Crystal & Space group & Case & Method & Atomic volume [Å³/atom] & observed \\
\hline
ordered Sn$_{0.5}$Ge$_{2.5}$Pb & R3m, rhombohedral & - & HSE06 & 29.3 & - \\
δ′-dititanium nitride & I4$_{1}$/amd, tetragonal & (100) in-plane biaxial strain of -3% & LDA & 11.6 & unstrained Ti2N (I41/amd): volume 12.58 Å³/atom (diffraction) \\
TaWS$_{2}$Se$_{2}$ & P3m1, trigonal & - & r2SCAN+rVV10 & 20.1 & - \\
InAl$_{3}$P$_{3}$Sb & Pmm2, orthorhombic & - & PBEsol & 23.6 & - \\
InAlSe$_{3}$ & C2/m, monoclinic & at 1.5 GPa & r2SCAN+D3(BJ) & 25.3 & - \\
SnPbSi2 & R3m & - & PBEsol & 28.0 & - \\
A15 Cr3Pt & Pm-3n & at 1.5 GPa & PET-MAD-S 1.6 (machine-learned potential) & 12.4 & Cr3Pt (Pm-3n) at ambient pressure: volume 13.08 Å³/atom (diffraction) \\
B2 NiMn & - & +3% strain applied along the [001] axis & BLYP & 13.0 & unstrained NiMn (Pm-3m): volume 13.23 Å³/atom (diffraction) \\
CdAsP & I2$_{1}$2$_{1}$2$_{1}$, orthorhombic & - & PBEsol & 23.1 & - \\
Lu3AlN & Pm-3m & - & OFR2 & 19.2 & - \\
PbSi$_{4}$C$_{3}$Ge$_{2}$ & Cm, monoclinic & - & HSE12 & 15.1 & - \\
TlInBr$_{3}$ & R3, rhombohedral & - & r2SCAN & 36.6 & - \\
CdAl$_{4}$P$_{4}$Te & R3m, rhombohedral & +2% strain applied along the [11$\bar{2}$0] axis & HISS & 22.7 & - \\
Sr$_{2}$PtO$_{4}$ & Cmmm, orthorhombic & - & PBEsol & 16.5 & - \\
YZnAsO & P4/nmm & - & MACE-MPA-0 (machine-learned potential) & 17.4 & - \\
Mg$_{2}$In$_{2}$O$_{5}$ & R3m, rhombohedral & -1.5% strain applied along the [0001] axis & PBEsol & 12.9 & - \\
KBiF₄ & P4/mmm & - & r2SCAN & 16.4 & - \\
L10 VPt & - & -1% strain applied along the [001] axis & r2SCAN-L & 14.2 & unstrained VPt (P4/mmm): volume 14.08 Å³/atom (diffraction) \\
Ba$_{2}$ZrSnO$_{6}$ & Fm$\bar{3}$m, cubic & at 3 GPa & rigid-ion Morse (force field) & 14.1 & - \\
CdSnS$_{2}$ & P4/mmm, tetragonal & - & r2SCAN+rVV10 & 21.9 & - \\
Cs$_{3}$La$_{2}$ScS$_{6}$ & Cm, monoclinic & - & r2SCAN & 30.6 & - \\
H$_{2}$Cd$_{2}$O$_{3}$ & P$\bar{3}$m1, trigonal & - & HSE06+D3(BJ) & 10.8 & - \\
KAlTe$_{2}$ & I4/mcm, tetragonal & - & PBEsol & 30.9 & - \\
Bi$_{2}$SeTe$_{2}$ & C2/m, monoclinic & - & PET-OMAD-S+D3(BJ) (machine-learned potential) & 29.8 & - \\
Hg$_{2}$ZnSeTe$_{2}$ & Imm2, orthorhombic & at 1.5 GPa & PBEsol & 29.3 & - \\
ScSnSbTe$_{4}$ & R3m, rhombohedral & -2% strain applied along the [0001] axis & SCAN+rVV10 & 31.0 & - \\
Sc2SeTe2 & R-3m & - & r2SCAN+rVV10 & 27.5 & - \\
HfTi$_{4}$Mn & C2/m, monoclinic & (001) in-plane biaxial strain of -1.2% & MACE-MPA-0 (machine-learned potential) & 16.4 & - \\
GaSc3N3As & P3m1 & - & PBEsol & 15.8 & - \\
K$_{2}$AcAlSe$_{4}$ & P2/m, monoclinic & - & r2SCAN+SOC & 29.7 & - \\
Y$_{4}$HfRu & P4/mmm, tetragonal & - & r2SCAN & 27.3 & - \\
K2BaCdBiSb & I212121 & - & PBE0 & 40.6 & - \\